Computed values

| Formula | Space group | System | Theory | Remark | Highest zone-center phonon frequency [cm-1] | measured |
|---|---|---|---|---|---|---|
| TaSe2 | - | sheet, +0.75% uniaxial strain along a shortest lattice vector | DFT-r2SCAN | without LO-TO splitting | 258 | - |
| ordered VCl1.5Br1.5 | - | freestanding sheet, with the lattice vectors of Ti2Cl3Br3 | PET-OMat-S (machine-learned potential) | without LO-TO splitting | 319 | - |
| MgCaGe | F-43m | under biaxial strain of -3% in the (111) plane | DFT-PBEsol | without LO-TO splitting | 242 | - |
| wurtzite GaN | P63mc | +4.5% shear strain between [1-100] and [0001] | Stillinger-Weber (force field) | without LO-TO splitting | 868 | unstrained GaN (P63mc): highest zone-centre phonon = 692 cm⁻¹ (300 K, inelastic x-ray scattering) |
| Cd3HgS3Se | P3m1 | with the lattice vectors of HgZn3S3Se | DFT-PBE | without LO-TO splitting | 355 | - |
| NiO | - | sheet | PET-OMat-S (machine-learned potential) | without LO-TO splitting | 519 | - |
| InGaS2 | P-6m2 | +4.5% biaxial strain in the (0001) plane, other dimensions held | r2SCAN+rVV10 | without LO-TO splitting | 311 | - |
| Ge5Si | P3m1 | under biaxial strain of +1% in the (0001) plane | GFN1-xTB (tight binding) | without LO-TO splitting | 307 | - |
| ordered AlP0.25Sb0.75 | Pmm2 | under biaxial strain of +1% in the (001) plane | MACE-MPA-0+D3(BJ) (machine-learned potential) | without LO-TO splitting | 381 | - |
| wurtzite cadmium selenide | P63mc | -1% strain applied along the [0001] axis | bond-order (force field) | without LO-TO splitting | 229 | - |
| cubic Laves phase Ni2La | - | under biaxial strain of -4.5% in the (001) plane, other dimensions fixed | PET-OMAD-S (machine-learned potential) | without LO-TO splitting | 296 | - |
| LiLaAg4Ge4 | P4mm | - | MACE-MPA-0 (machine-learned potential) | without LO-TO splitting | 201 | - |
| Zn2CaSi2 | Imm2 | - | PET-MAD-S 1.6 (machine-learned potential) | without LO-TO splitting | 356 | - |
| HgTe | P3221 | at 0.5 GPa | DFT-r2SCAN | without LO-TO splitting | 173 | HgTe (zinc blende, F-43m): highest zone-centre phonon = 116 cm⁻¹ (film, 1.5 K, resonant Raman scattering) |
| B20 cobalt monosilicide | - | - | DFT-PBEsol | without LO-TO splitting | 441 | highest zone-centre phonon = 423.4 cm⁻¹ (B20 cubic, single crystal, 40 K, inelastic neutron scattering) |
| γ′-trinickel aluminide | Pm-3m | - | DFT-PBEsol | without LO-TO splitting | 343 | - |